Calculated properties

PbSnAs2 (R3m); PBE+D3(BJ); density: 5.852 g/cm³; mean distance to the nearest neighbour: 2.668 Å; lattice constant a: 4.176 Å; lattice constant c: 26.81 Å; mean distance from the As site to its first shell of neighbours: 2.718 Å
antiperovskite YPd3B; PBEsol; density: 9.008 g/cm³; mean distance to the nearest neighbour: 2.306 Å; lattice constant a: 4.259 Å; mean distance from the Pd site to its 2 nearest neighbours: 2.129 Å
MgZnO2 (P3m1); PBEsol; density: 4.273 g/cm³; mean distance to the nearest neighbour: 1.971 Å; lattice constant a: 3.265 Å; lattice constant c: 5.124 Å; mean distance from the Mg site to its 4 nearest neighbours: 1.970 Å
SnPb4SeTe4 (R3m); PBEsol; density: 8.002 g/cm³; mean distance to the nearest neighbour: 3.149 Å; lattice constant a: 4.485 Å; lattice constant c: 54.93 Å; mean distance from the Pb site to its 6 nearest neighbours: 3.179 Å
Ba2HfZrO6 (Fm-3m), -2% equibiaxial strain in (001); PBEsol; density: 7.539 g/cm³; mean distance to the nearest neighbour: 2.221 Å; shortest distance from Ba to its first shell of neighbours: 2.891 Å; longest distance from Ba to its first shell of neighbours: 2.937 Å; strain normal to the (001) plane: 1.087 %
Fe2CoMn (P4/mmm); PBEsol; density: 8.649 g/cm³; mean distance to the nearest neighbour: 2.412 Å; lattice constant a: 2.769 Å; lattice constant c: 5.647 Å; mean distance from the Mn site to its 14 nearest neighbours: 2.572 Å
Sr2TiMnO6 (Fm-3m), +1.2% equibiaxial strain in (001); LDA; density: 5.584 g/cm³; mean distance to the nearest neighbour: 2.041 Å; shortest distance from Ti to its first shell of neighbours: 1.913 Å; longest distance from Ti to its first shell of neighbours: 1.953 Å; strain normal to the (001) plane: -0.720 %
TiZrS2Se2 (P-3m1); PBE+D3(BJ); density: 4.774 g/cm³; mean distance to the nearest neighbour: 2.554 Å; lattice constant a: 3.544 Å; lattice constant c: 11.55 Å; mean distance from the Ti site to its 6 nearest neighbours: 2.454 Å
WTeO6 (P4/mmm); PBEsol; density: 6.180 g/cm³; mean distance to the nearest neighbour: 1.897 Å; lattice constant a: 3.799 Å; lattice constant c: 7.585 Å; mean distance from the Te site to its 6 nearest neighbours: 1.900 Å
ZnCu3O4 (P4mm); PBE+D3(BJ); density: 5.653 g/cm³; mean distance to the nearest neighbour: 1.957 Å; lattice constant a: 3.857 Å; lattice constant c: 6.319 Å; mean distance from the Cu site to its 4 nearest neighbours: 1.950 Å
Ag2InScF6 (Fm-3m); PBEsol; density: 5.188 g/cm³; mean distance to the nearest neighbour: 2.242 Å; lattice constant a: 8.557 Å; mean distance from the Ag site to its 12 nearest neighbours: 3.028 Å
CsRbZrI6 (F-43m); PBEsol; density: 4.690 g/cm³; mean distance to the nearest neighbour: 3.116 Å; lattice constant a: 11.49 Å; mean distance from the Zr site to its 6 nearest neighbours: 2.846 Å
Ba2TiRuO6 (P4/mmm); PBE; density: 6.581 g/cm³; mean distance to the nearest neighbour: 2.172 Å; lattice constant a: 4.019 Å; lattice constant c: 8.118 Å; mean distance from the Ba site to its 12 nearest neighbours: 2.851 Å
GeSi3C4 (P3m1); PBEsol; density: 3.938 g/cm³; mean distance to the nearest neighbour: 1.899 Å; lattice constant a: 3.124 Å; lattice constant c: 10.23 Å; mean distance from the Ge site to its 4 nearest neighbours: 1.953 Å
PbSnO3 (P4mm); rev-vdW-DF2; density: 8.879 g/cm³; mean distance to the nearest neighbour: 2.152 Å; lattice constant a: 4.102 Å; lattice constant c: 4.155 Å; mean distance from the Sn site to its first shell of neighbours: 2.018 Å [measured: PbSnO3 (phase not stated): density 8.1 g/cm³]
ZrSnS4 (P3m1); PBE+D3(BJ); density: 4.186 g/cm³; mean distance to the nearest neighbour: 2.568 Å; lattice constant a: 3.651 Å; lattice constant c: 11.62 Å; mean distance from the Zr site to its 6 nearest neighbours: 2.560 Å
HfZrSe4 (Pmmn); PBE; density: 6.734 g/cm³; mean distance to the nearest neighbour: 2.685 Å; lattice constant a: 4.630 Å; lattice constant b: 4.630 Å; lattice constant c: 13.47 Å; mean distance from the Se site to its 2 nearest neighbours: 2.686 Å
Sn6TeS2Se3 (Cm); PBE; density: 5.255 g/cm³; mean distance to the nearest neighbour: 2.789 Å; lattice constant a: 17.92 Å; lattice constant b: 4.125 Å; lattice constant c: 10.84 Å; β of the conventional cell: 115.9 °
ZrSe2 (Pca2_1); PBEsol; density: 6.134 g/cm³; mean distance to the nearest neighbour: 2.634 Å; lattice constant a: 6.674 Å; lattice constant b: 6.335 Å; lattice constant c: 6.381 Å; mean distance from the Se site to its first shell of neighbours: 2.736 Å [measured: ZrSe2 (P-3m1): density 5.47 g/cm³]
TaNbAl6 (P-6m2); PBEsol; density: 5.729 g/cm³; mean distance to the nearest neighbour: 2.776 Å; lattice constant a: 5.576 Å; lattice constant c: 4.691 Å; mean distance from the Nb site to its 12 nearest neighbours: 2.820 Å
hexagonal WO3 (P6/mmm); PBE; density: 6.251 g/cm³; mean distance to the nearest neighbour: 1.919 Å; lattice constant a: 7.459 Å; lattice constant c: 3.834 Å; shortest distance from W to another atom: 1.917 Å [measured: a = 7.298, c = 3.899 Å (powder, diffraction); WO3 (P21/c): density 7.16 g/cm³]
CaPbHf2O6 (P4mm); PBEsol; density: 8.425 g/cm³; mean distance to the nearest neighbour: 2.112 Å; lattice constant a: 4.064 Å; lattice constant c: 8.358 Å; mean distance from the Hf site to its 5 nearest neighbours: 2.036 Å
Cu3ZnS4 (P3m1); r2SCAN; density: 4.476 g/cm³; mean distance to the nearest neighbour: 2.252 Å; lattice constant a: 3.671 Å; lattice constant c: 12.21 Å; mean distance from the Cu site to its 4 nearest neighbours: 2.251 Å
Te (Pm-3m), +1% equibiaxial strain in (001); LDA; density: 6.751 g/cm³; mean distance to the nearest neighbour: 3.121 Å; shortest distance from Te to its first shell of neighbours: 3.121 Å; longest distance from Te to its first shell of neighbours: 3.171 Å; strain normal to the (001) plane: -0.617 % [measured: unstrained Te (A8, P3121): density 6.23 g/cm³ (X-ray)]